DFT results

Calculations on Bi2Au3K3 (C2/m, no. 12) with r2SCAN+rVV10 yield a theoretical band gap of 1.0 eV.

In the lab, CoTeO4 (dirutile-type monoclinic, P21/c) shows a band gap of 2.42 eV (optical absorption spectroscopy). With r2SCAN+U+rVV10, we obtain for CoTeO4 (Pnc2) a theoretical band gap of 1.0 eV.

With HSE06 hybrid DFT, we obtain for SiOBr2 (I-4, no. 82) a theoretical least direct gap of 6.13 eV.

With GGA-PBEsol, we obtain for γ-LiBO2 a net magnetic moment of 0.0 μB/atom.